DFT results

Within PBEsol, YRe2SiC (space group Cmcm, orthorhombic) (+0.75% uniaxial strain along [100]) is found to have an average volume per atom of 15 A^3/atom.
ZrTiVN (space group P-6m2) (-3% biaxial strain in the (0001) plane) was studied in PBEsol, where its average volume per atom equals 13 A^3/atom.
cubic potassium cadmium fluoride (space group Pm-3m, cubic) was studied in r²SCAN, where its polycrystalline shear modulus in the Voigt-Reuss-Hill approximation equals 23.98 GPa, its Hill-averaged Young's modulus equals 64.13 GPa, its elastic modulus C11 equals 128.8 GPa, its elastic modulus C12 equals 34.21 GPa, its elastic modulus C44 equals 14.66 GPa and its Hill-averaged Poisson ratio equals 0.337.
Within GFN1-xTB (tight binding), GeSi3C3Sn (space group P3m1, trigonal) is found to have a minimum optical phonon frequency ω_min at the Γ point (imaginary modes negative) of 47.68 cm⁻¹.
Within r²SCAN, α-cadmium sulphate (+3% biaxial strain in the (001) plane) (remark: without LO-TO splitting) is found to have a maximum zone-center phonon frequency (no LO-TO splitting) of 1122 cm⁻¹.
L12 Pt3In (space group Pm-3m, cubic) was studied in LDA (remark: doubtful), where its near-Fermi-level density of states (DOS, window half-width ≈ 0.2 eV) equals 0.719 states/eV per atom and its average band velocity magnitude at EF equals 4.059 10⁵ m/s.
Within rVV10, the strontium titanium iron oxide Sr2TiFeO6 (space group P4/mmm, tetragonal) is found to have a magnetic moment of 0.3 μ_B/atom.
LiLaMo2O8 (space group I-4) (at 4 GPa) was studied in HSE06@PBE, where its theoretical minimum direct band gap equals 5.268 eV.
In experiments on SiC (P63mc), the formation enthalpy is -66.6 kJ/mol (4H). Within r²SCAN, 4H-silicon carbide (started as P63mc) (remark: doubtful: it includes the strain energy of another functional's geometry) is found to have a formation energy from the elements of -0.4 eV per atom.
ordered Ga0.75Al0.25N (space group R-3m, rhombohedral) (+0.75% biaxial strain in the (0001) plane) was studied in PBE, where its electron effective mass m* equals 0.26 mₑ.
W2Mo2S3Se5 (space group Cm, monoclinic) (+1% biaxial strain in the (100) plane) was studied in r2SCAN+D3(BJ), where its a equals 26.10 Å, its b-axis lattice constant equals 3.283 Å, its unit cell dimension c equals 5.686 Å, its crystallographic density Dx equals 7.337 g cm⁻³, its average nearest-neighbour interatomic distance equals 2.462 Å and its shortest S–neighbor distance in the first coordination shell equals 2.409 Å.
Within LDA, WHfS3Te (space group P3m1, trigonal) (at 1.5 GPa) is found to have a near-Fermi-level density of states (DOS, window half-width ≈ 0.2 eV) of 0.420 states/eV per atom.
the hafnium niobium tin antimonide Hf3Nb3SnSb (space group R3, rhombohedral) was studied in PBEsol, where its formation energy from the elements equals -0.3 eV per atom.
Measurements on unstrained RuSb2 (Pnnm) find a volume of 21.05 Å³/atom (diffraction). marcasite-type ruthenium diantimonide (+1% biaxial strain in the (001) plane) was studied in r²SCAN, where its average volume per atom equals 22 A^3/atom.
the lead cobalt mercury oxide Pb2CoHgO4 (space group P4/mmm, tetragonal) was studied in PBEsol, where its near-Fermi-level density of states (DOS, window half-width ≈ 0.2 eV) equals 0.534 states/eV per atom, its spin polarisation of the electronic states near the Fermi level equals -44.89 % and its largest local spin magnetic moment μ_spin equals 1.215 Bohr magnetons.
Measurements on CaCl2 (Pnnm) find a band gap of 10.5 eV (single crystal, XPS and quantum yield). orthorhombic calcium chloride (space group Pnnm, orthorhombic) was studied in GW (G0W0 from LDA), where its theoretical minimum direct band gap equals 8.351 eV.